Computed values

Calculations on Ti3Co4Rh (R-3m) with r2SCAN yield a cell volume per atom of 12 Å^3/atom.

With HSE06, we obtain for Mg2Ta2O7 (No. 12) a cell volume per atom of 14 Å^3/atom.

With r2SCAN, we obtain for Au4B4TeSSe6 (No. 1) a cell volume per atom of 19 Å^3/atom.

Experiment gives MgAl2S4 (Pnma) a volume of 19.10 Å³/atom (diffraction). Calculations on MgAl2S4 (magnesium thioaluminate) (No. 166) with HSE06+D3 yield a cell volume per atom of 21 Å^3/atom.

With PBEsol, we obtain for Nb3Ni2 (No. 194) a cell volume per atom of 16 Å^3/atom.

With r2SCAN, we obtain for BaLaKS3 (No. 63) (remark: doubtful: the cell's symmetry or starting geometry may have kept it from a lower structure) a cell volume per atom of 53 Å^3/atom.

With vdW-DF-cx, we obtain for CdN3 (No. 14) a cell volume per atom of 15 Å^3/atom.

With PBEsol, we obtain for CaUSi4 (Cm) (remark: not the ground state) a cell volume per atom of 18 Å^3/atom.

With r2SCAN, we obtain for SrMgZnSi2 (No. 82) a cell volume per atom of 21 Å^3/atom.

In experiments on C6H7NO3 (P21/m) at ambient pressure, the volume is 9.54 Å³/atom (200 K, diffraction). With r2SCAN+rVV10, we obtain for C6H7NO3 (No. 11) (under 3 GPa pressure) a cell volume per atom of 8 Å^3/atom.

Calculations on V3GeN (No. 63) ((001) biaxial strain, ε = +1.2%) with r2SCAN yield a cell volume per atom of 12 Å^3/atom.

Calculations on BaSrCa4P2Bi2 (No. 99) (P4mm configuration, 100% heteroatomic pairs) with r2SCAN yield a cell volume per atom of 37 Å^3/atom.

With PBEsol, we obtain for ScFeC2 (No. 38) a cell volume per atom of 10 Å^3/atom.

With PBEsol, we obtain for CdHg2S2Se (Cmc21) a cell volume per atom of 26 Å^3/atom.

With PBEsol, we obtain for VFe5S8 (No. 6) ((001) biaxial strain, ε = -1.6%) a cell volume per atom of 14 Å^3/atom.

With MS-PBEl, we obtain for Cu3Ni (No. 194) a cell volume per atom of 11 Å^3/atom.